We ran AM05 on cubic Mg₄Rh₇As₆ (space group Im3̄m, #229) and found that its density of states within about 0.4 eV of the Fermi energy is 0.351 states/eV per atom.
We ran r2SCAN0 on substitutional Sn on the Ti site (site 2 of 3) in monoclinic lithium hexatitanate (space group C2/m, #12) (sublattice concentration 1/12) and found that its calculated largest energy gap near the Fermi level is 5.573 eV and its calculated ε(lowest unoccupied) − ε(highest occupied) is 5.573 eV. Experiment gives undoped Li2Ti6O13 (C2/m) a band gap of 3.52 eV (powder).
When FePd4 (space group I4/m) is calculated with HSE06, the density of states within about 0.4 eV of the Fermi energy is 0.481 states/eV per atom, the spin polarization ratio near the Fermi energy is -56.60 % and the largest local spin magnetic moment μ_spin is 3.819 Bohr magnetons.
When triclinic Y₆Sb₂As₃Te (space group P1̄, #2) is calculated with PBEsol, the density of states within about 0.4 eV of the Fermi energy is 0.228 states/eV per atom.
When a (001) slab of tetragonal CaPt₄Ge₂ (space group P4₂/mnm, #136) (5.9 Å thick film) is calculated with MACE-MPA-0 (machine-learned potential), the specific surface energy is 1.32 J m⁻².
We ran HSE06 on orthorhombic tin(II) bromide (space group Pnma, #62) and found that its calculated largest energy gap near the Fermi level is 3.144 eV and its calculated ε(lowest unoccupied) − ε(highest occupied) is 3.144 eV. As measured, it has a band gap of 3.4 eV.
We ran r2SCAN on a neutral native O interstitial in monoclinic HCrO₂ (space group Cc, #9) (simulation box of 32 atoms) and found that its net spin magnetization integrated over the cell is 0.000 Bohr magnetons and its largest local spin magnetic moment μ_spin is 2.547 Bohr magnetons.
We ran PBEsol on substitutional Bi on the S site in tetragonal CuIn₃P₂S₂ (space group P4̄m2, #115) (sublattice concentration 1/8) (remark: doubtful) and found that its net spin magnetization integrated over the cell is 0.407 Bohr magnetons and its largest local spin magnetic moment μ_spin is 0.071 Bohr magnetons.
When a neutral vacant In site (next to 2 S and 2 Se) in tetragonal CuIn₅S₄Se₄ (space group P4̄2m, #111) (simulation box of 28 atoms) is calculated with LDA (remark: doubtful: the moment doesn't fit the electron count, so bands are partly filled on this k-mesh), the net spin magnetization integrated over the cell is 2.291 Bohr magnetons and the largest local spin magnetic moment μ_spin is 0.505 Bohr magnetons.
When Sb substituting for Si in Ti6Ge2Si (space group P31m) (1 in 6) is calculated with r2SCAN, the density of states within about 0.4 eV of the Fermi energy is 0.632 states/eV per atom.
We ran PBEsol on a (112̄0) slab of trigonal Mg₆Pd₂Cu (space group P3̄m1, #164) (9.1 Å thick film) (remark: doubtful) and found that its density of states within about 0.2 eV of the Fermi energy is 0.401 states/eV per atom.
When a slab model of the (100) surface of Fe₂Pt₂Ni₅ (film thickness ~12 Å, plane indexed on the ordered lattice, Pd replacing the outermost Ni atoms) is calculated with LDA, the density of states within about 0.2 eV of the Fermi energy is 1.051 states/eV per atom, the spin polarization ratio near the Fermi energy is -61.36 % and the largest local spin magnetic moment μ_spin is 2.814 Bohr magnetons.
When a neutral native O interstitial in monoclinic ferrous pyrophosphate (space group P2₁/c, #14) (simulation box of 44 atoms) is calculated with HSE06 (remark: doubtful), the calculated largest energy gap near the Fermi level is 1.060 eV.
When a neutral Rh vacancy (site 1 of 3) in Sr2IrRh4Sb3 (space group P-4m2) (30-atom cell, from the pure elements) is calculated with PET-MAD-S 1.6 (machine-learned potential), the E_f is 0.84 eV.
When Cu2CdSiS2Te2 (space group Fmm2) is calculated with r2SCAN, the a-axis lattice constant is 8.195 angstrom, the lattice parameter b is 8.265 angstrom, the unit-cell edge length c is 11.01 angstrom, the mass density is 5.230 g/cm3, the mean nearest-neighbour distance is 2.357 angstrom and the shortest interatomic distance is 2.176 angstrom.
We ran r2SCAN on a (110) film of RaTe (about 13 Å thick, with Cd for the outermost Ra) and found that its calculated electronic band gap is 0.00 eV.
When a (100) slab of tetragonal Ni₇GaP₂ (space group I4/mmm, #139) (3.6 Å thick film) is calculated with PBEsol, the work function is 4.83 eV.
We ran r2SCAN+rVV10 on rhombohedral LiCuRuBr₆ (space group R3, #146) and found that its threshold energy for strong absorption (10 per micrometer) is 0.312 eV, its optical reflectance for 589 nm light is 18.09 %, its real part of the complex refractive index at 589 nm is 2.418, its k at 589 nm is 0.355, its real part of the complex refractive index at 193 nm is 1.887 and its k at 193 nm is 0.523.
We ran MS-B86bl on cubic Hf₆ZrTiN₂ (space group Fm3̄m, #225) and found that its average volume per atom is 17.8 A^3/atom.
We ran HSE06 on a (100) slab of tetragonal praseodymium oxytelluride (space group I4/mmm, #139) (4.0 Å thick film) and found that its largest local spin magnetic moment μ_spin is 1.902 Bohr magnetons.
When MgZrRuRh (space group F-43m) is calculated with r2SCAN+D3(BJ)-ATM (remark: doubtful: it includes the strain energy of another functional's geometry), the ΔEf is -0.61 eV atom⁻¹.
When hexagonal Zr₃Pd₂NiAl₃ (space group P6̄2m, #189) is calculated with r2SCAN, the ΔEf is -0.77 eV atom⁻¹.
We ran PBEsol on a (001) slab of orthorhombic Rb₂CuCl₂Br₂ (space group Cmce, #64) (3.6 Å thick film) and found that its specific surface energy is 0.13 J m⁻².
When the (101) surface of FeIn2Se4 (space group I-42m) (15.4 Å film) is calculated with LDA, the net magnetic moment μ is 0.57 μ_B/atom.